Simulation summary

Q: What does DFT-PBEsol give for the ZnCuAs (11$\bar{2}$0) surface [P6$_3$mc] (8.2 Å thick)?
A: The γ$_{surf}$ is 0.81 J m⁻².

Q: What does DFT (r2SCAN) give for PdTiGe [P$\bar{6}$2m]?
A: The cell volume per atom is 15.6 Å³ per atom.
In experiments on it, the volume is 15.52 Å³/atom (293 K, diffraction).

Task: estimate the PET-OMat-S+D3(BJ) (machine-learned potential) result for Au2CdSiSe4 [Pmn21].
Answer: formation energy from the elements -0.22 eV atom⁻¹

Q: What does DFT (r2SCAN) give for L12 TiCo3 [Pm-3m] (remark: doubtful)?
A: The density of states within about 0.4 eV of the Fermi energy is 0.754 states/eV per atom, the spin polarization near the Fermi level is -87.87 % and the largest local spin magnetic moment μ$_{spin}$ is 1.310 Bohr magnetons.

Task: estimate the hybrid DFT (HSE06) result for KNaPdSe2 [Cmc21].
Answer: electron band mass 0.57 mₑ

Task: estimate the DFT-PBEsol result for Ag$_2$YSi$_2$ [I4/mmm].
Answer: density of states within about 0.4 eV of the Fermi energy 0.236 states/eV per atom

Q: What does DFT-PBEsol give for Co6Ni5 [P-1]?
A: The formation energy from the elements is 0.00 eV atom⁻¹.

Q: What does BEEF-vdW give for the (110) surface of Ti2Mo2Rh [I4/mmm] (6.6 Å film) (remark: doubtful: it includes the strain energy of another functional's geometry)?
A: The γ$_{surf}$ is 2.51 J m⁻².

Q: What does hybrid DFT (HSE06) give for V$_\text{Mg}$[0] in BiPt$_6$Mg [P4/mmm] (simulation box of 32 atoms)?
A: The density of states within about 0.4 eV of the Fermi energy is 0.461 states/eV per atom.

Q: What does hybrid DFT (HSE06) give for γ-Si3N4 [Fd-3m]?
A: The calculated widest gap in the density of states around E$_F$ is 4.792 eV and the calculated HOMO-LUMO gap is 4.792 eV.
In the lab, it shows a band gap of 5.05 eV (γ, spinel).

Task: estimate the OFR2 result for Fe$_\text{Cu}$ (6-fold site) in Cu$_3$Co$_3$S$_8$ [R$\bar{3}$m] (1-in-6 replacement).
Answer: density of states within about 0.4 eV of the Fermi energy 0.549 states/eV per atom, spin polarization near the Fermi level -10.66 %, total spin moment per cell 1.776 Bohr magnetons and largest local spin magnetic moment μ$_{spin}$ 1.372 Bohr magnetons

Task: estimate the hybrid DFT (HSE06) result for a film with its surfaces parallel to the (100) planes of GaPd$_2$Sr$_2$ (around 10 Å in thickness, indices relative to the ordered structure's axes, outermost Sr exchanged for Ba).
Answer: E$_{vac}$ − E$_F$ 2.22 eV

Task: estimate the optB88-vdW result for the Ag$_2$ClF$_2$ (001) surface [Fddd] (7.1 Å thick).
Answer: E$_{vac}$ − E$_F$ 6.90 eV

Q: What does DFT (r2SCAN) give for FeMn4CoPt4 [Amm2]?
A: The density of states within about 0.4 eV of the Fermi energy is 0.674 states/eV per atom, the spin polarization near the Fermi level is -37.32 % and the largest local spin magnetic moment μ$_{spin}$ is 4.152 Bohr magnetons.

Task: estimate the DFT-PBEsol result for the AlInScY (110) surface [F$\bar{4}$3m] (7.5 Å thick).
Answer: γ$_{surf}$ 1.20 J m⁻²

Task: estimate the MS-PBEl result for V$_\text{Al}$[0] in Al$_6$CuAg [Fm$\bar{3}$m] (simulation box of 32 atoms).
Answer: density of states within about 0.4 eV of the Fermi energy 0.351 states/eV per atom